First-principles data

Compound & Symmetry & Case & lab value & Theory & Remark & Result \\
\hline
Co$_{2}$NiSi$_{6}$ & Immm, no. 71 & at 5 GPa & - & PET-OMAD-S (machine-learned potential) & - & volume 12.3 Å³ per atom \\
Ba$_{2}$ZrTiO$_{6}$ & P4/mmm, no. 123 & -0.8% biaxial strain in the (110) plane & - & PBE & - & energy relative to the unstrained cell 1.928 meV/atom; mean in-plane stress, positive in tension -2.628 GPa \\
NiCu$_{2}$Al & P2/m, no. 10 & +2.4% biaxial strain in the (010) plane & - & PBEsol & - & volume 12.0 Å³ per atom \\
MnCl$_{2}$ & P$\bar{3}$m1, no. 164 & - & - & PBE+D2 & not the ground state & magnetic moment 1.67 μB per atom \\
SrAuAs & P63/mmc & +3% biaxial strain in the (10-10) plane & - & vdW-DF-C09 & without LO-TO splitting & highest zone-center phonon 170 cm⁻¹ \\
Ba$_{2}$ZnWO$_{6}$ & Fm$\bar{3}$m, no. 225 & +1.2% uniaxial strain along [110] & unstrained Ba2ZnWO6 (Fm-3m): volume = 13.37 Å³/atom (diffraction) & PET-MAD-S 1.6+D3(BJ) (machine-learned potential) & - & volume 13.3 Å³ per atom \\
HfMoN$_{2}$ & P$\bar{6}$m2, no. 187 & at 10 GPa & - & rev-vdW-DF2 & - & density of states within about 0.2 eV of the Fermi level 0.302 states/eV per atom; mean Fermi velocity 2.475 10⁵ m/s \\
PdCo$_{2}$F$_{6}$ & Cmce, no. 64 & - & - & r2SCAN & - & largest spin moment on one atom 2.750 μB \\